First-principles data

Task: estimate the r2SCAN+rVV10 result for the (100) surface of Mn2TeCl2 (space group Ibam).
Answer: ionization potential 6.10 eV

Q: What does r2SCAN+rVV10 give for BaWC2 (space group Pnma)?
A: The formation energy is 0.14 eV/atom.

Q: What does DFT-r2SCAN give for manganese rhenium nitride (Mn3ReN4) (space group I222, orthorhombic)?
A: The volume is 12.0 Å³/atom.

Q: What does DFT-r2SCAN give for copper ruthenium oxide (Cu2RuO3) (space group C2/m, monoclinic)?
A: The volume is 11.3 Å³/atom.

Task: estimate the DFT-r2SCAN result for the (211) surface of HfFe4P2 (space group P42/mnm).
Answer: surface energy 1.72 J/m2

Task: estimate the PET-OMat, harmonic, on a structure that the potential relaxed and DFT didn't result for yttrium nickel oxide (Y2Ni2O5) (space group Pmc21, orthorhombic).
Answer: lowest optical phonon at Γ (negative if imaginary) by a learned potential 26 cm⁻¹, highest phonon at Γ without the LO shift by a learned potential 596 cm⁻¹, lowest phonon among the waves that double the cell (negative if imaginary) by a learned potential 12 cm⁻¹, most imaginary phonon (negative, or 0 if there is none) by a learned potential 0 cm⁻¹, top of the phonon spectrum by a learned potential 629 cm⁻¹ and mean phonon frequency by a learned potential 296 cm⁻¹

Task: estimate the r2SCAN+U result for C14 Co7 Na15 O43 (space group P-1, triclinic).
Answer: formation energy -1.72 eV/atom

Task: estimate the DFT-r2SCAN result for the (010) surface plane of CaC2 (calcium acetylide) (space group P2/m, monoclinic).
Answer: surface energy 0.57 J/m2

Q: What does G0W0 from r2SCAN give for K3AsS4 (potassium thioarsenate) (space group Pnma, orthorhombic) (start: r²SCAN)?
A: The least direct gap by G0W0 from r2SCAN is 4.40 eV and the excess of the least direct gap over the band gap by G0W0 from r2SCAN is 0.00 eV.

Task: estimate the r2SCAN+D4 result for Sb2Po2S (space group R-3m).
Answer: volume 31.4 Å³/atom

Q: What does r2SCAN+rVV10 give for PbTiO4 (space group P21/c)?
A: The formation energy is -2.14 eV/atom.

Task: estimate the r2SCAN+rVV10 result for bismuth aluminum oxide (BiAl3O6) (space group P-1, triclinic).
Answer: volume 12.3 Å³/atom

Task: estimate the r2SCAN+rVV10 result for NiMo3Te3 (space group C2/m).
Answer: density 7.85 g/cm³, cohesive energy 4.47 eV/atom and states at Fermi level 0.057 per eV per atom

Q: What does r2SCAN+rVV10 give for As4 Co1 Fe1 Rh1 Sb1 (space group P21/c, monoclinic)?
A: The density is 8.04 g/cm³, the energy above competing phases is 74 meV/atom, the cohesive energy is 4.14 eV/atom and the states at Fermi level is 0.13 per eV per atom.

Task: estimate the DFT-r2SCAN result for tantalum carbide (Ta7C) (space group C2/m, monoclinic).
Answer: density 16.01 g/cm³, energy above competing phases 82 meV/atom, cohesive energy 8.10 eV/atom and states at Fermi level 0.89 per eV per atom

Q: What does r2SCAN+U give for Fe2 Ni1 O6 Si1 (space group C2/m, monoclinic)?
A: The density is 4.80 g/cm³ and the energy above competing phases is 25 meV/atom.

Task: estimate the DFT-r2SCAN result for CoNi4 intermetallic (space group R-3m, rhombohedral).
Answer: volume 10.6 Å³/atom

Q: What does r2SCAN+rVV10 give for the (101) surface of KTlHg2Te4 (space group I-42m) (remark: perhaps lowered by a distortion)?
A: The surface energy is 0.07 J/m2.

Q: What does DFT-r2SCAN give for Al2 As2 O17 Sr7 Ti4 V2 (space group I4/mmm, tetragonal)?
A: The bulk modulus is 139 GPa.

Task: estimate the r2SCAN+U result for cadmium nickel oxide (Cd4NiO5) (space group C2/m, monoclinic).
Answer: bulk modulus 155 GPa

Task: estimate the r2SCAN+rVV10 result for Ag2 Rh1 Se5 Si1 (space group P-1, triclinic).
Answer: density 6.18 g/cm³, energy above competing phases 33 meV/atom and cohesive energy 3.75 eV/atom

Q: What does a test of r2SCAN+U's magnetic order (no splitting calculated) give for copper nickel oxide (CuNi3O4) (space group Cmmm, orthorhombic) (remark: not an altermagnet)?
A: The mean altermagnetic splitting in HSE06 is 0.000 eV.

Q: What does DFT-r2SCAN give for B1 Cs1 I4 (space group Pnma, orthorhombic)?
A: The density is 4.11 g/cm³, the energy above competing phases is 36 meV/atom and the cohesive energy is 2.67 eV/atom.

Q: What does DFT-r2SCAN give for As2 Ba1 Hg2 O8 (space group P-1, triclinic)?
A: The shear modulus is 15 GPa and the Young's modulus is 42 GPa.

Q: What does DFT-r2SCAN give for indium molybdenum oxide (In2MoO3) (space group P3, trigonal)?
A: The formation energy is -1.53 eV/atom.

Q: What does DFT-r2SCAN give for Sr2AlSbO5 (space group P21)?
A: The magnetic moment is 0.00 μB/atom.

Q: What does DFT-r2SCAN give for Sn2Si (space group Imm2)?
A: The formation energy is 0.12 eV/atom.

Q: What does r2SCANh give for cubic calcium nitride?
A: The calculated band gap is 2.11 eV.
In experiments on Ca3N2 (Ia-3), the band gap is 1.55 eV (α, anti-bixbyite).

Task: estimate the r2SCAN+U result for Li14Cu2Os7Ta9O48 (space group R3).
Answer: shear modulus 101 GPa and Young's modulus 250 GPa

Q: What does DFT-HSE06 give for As1 Ca1 K8 O24 Re1 Sr1 W4 (space group R3, rhombohedral)?
A: The magnetic moment is 0.00 μB/atom.

Task: estimate the r2SCAN+rVV10 result for Sb2Se3 (antimony(III) selenide) (space group C2/m, monoclinic).
Answer: bulk modulus 28 GPa
As measured, Sb2Se3 (Pnma) has a bulk modulus of 32.7 GPa (powder, pressure-volume equation of state).

Q: What does DFT-r2SCAN give for BaGeIrO6 (space group P312) (remark: the magnetic order is undecided)?
A: The magnetic moment is 0.00 μB/atom.